Calculated properties

compound  space group  system  functional  remark  result  experiment
Ti2CuAl4  R3m  -  vdW-DF3-opt1  -  D(E) averaged from about 0.2 eV below to about 0.2 eV above EF 0.788 states/eV per atom  -
PdAg4Sn  -  (100) film, about 9 Å thick (on the ordered crystal's own axes), with Cu for the outermost Ag  DFT-PBEsol  -  ⟨dNN⟩ 2.604 Å; thickness between the outermost atoms 5.578 Å; nearest-neighbor distance between a substituted site and the rest of the film 2.557 Å  -
Pt8PdAl2  C2/m  (001) surface, 11.9 Å film  DFT-HSE06  -  vacuum work function 4.97 eV  -
orthorhombic Zr2Ru3NiSi2Ge  Amm2  -  DFT-r2SCAN  -  K0 199 GPa  -
tetragonal NbWGeSi3  P4mm  neutral Si on the Nb site (Si(Nb)), 24-atom supercell, elemental reference states  vdW-DF3-opt1  -  energy of formation 4.27 eV  -
Zr4PdAg  P4/mmm  -  SevenNet-l3i5 (machine-learned potential)  -  atomic volume 21.0 Å³ per atom  -
monoclinic ordered ZnS0.2Se0.4Te0.4  Cm  P substitutional on Se (P(Se)) (site 1 of 2), 1 of 6 replaced  DFT-HSE06  doubtful: it includes the strain energy of another functional's geometry  substitution energy 2.26 eV  -
Bi2Ge3O9  P63/m  -  HLE17  -  calculated maximum gap around the Fermi energy 3.880 eV; calculated gap between the highest occupied and lowest unoccupied levels 3.880 eV  -
rutile nickel fluoride  -  Cl substitutional on F (Cl(F)), 1 of 16 replaced  DFT-PBEsol  -  total spin moment per cell 0.000 μ_B; maximum site-projected spin moment 1.604 μ_B  -
β-lithium iron phosphate  -  -  DFT-PBEsol  -  maximum site-projected spin moment 3.474 μ_B  LiFePO4 (Pnma): ordered moment 4.09 μB (for Fe)
rhombohedral Sc4RhZnGa2  R-3m  neutral Ga on the Rh site (Ga(Rh)), calculated in a cell of 32 atoms  DFT (LDA)  -  D(E) averaged from about 0.4 eV below to about 0.4 eV above EF 0.577 states/eV per atom  -
In4Al2N5As  Cm  neutral In vacancy (site 1 of 4), 36-atom cell  r2SCAN+D3(BJ)  -  D(E) averaged from about 0.4 eV below to about 0.4 eV above EF 0.207 states/eV per atom  -
half-Heusler HfRuSb  -  -  PBEsol+DMFT  -  max. long-lived d moment (PM state) 0.120 μ_B; max. d-shell μ_inst 1.435 μ_B; quasiparticle mass enhancement 1.068  -
V2WCr3  Cmmm  (100) surface, 4.1 Å film  DFT-HSE06  -  vacuum work function 4.73 eV  -
tetragonal silver indium selenide  -  -  TASK  -  calculated maximum gap around the Fermi energy 0.991 eV; calculated gap between the highest occupied and lowest unoccupied levels 0.991 eV  band gap 1.18 eV
tetragonal Cr3Rh4  I4/mmm  -  mBEEF  doubtful: it includes the strain energy of another functional's geometry  E_f 0.12 eV atom⁻¹  -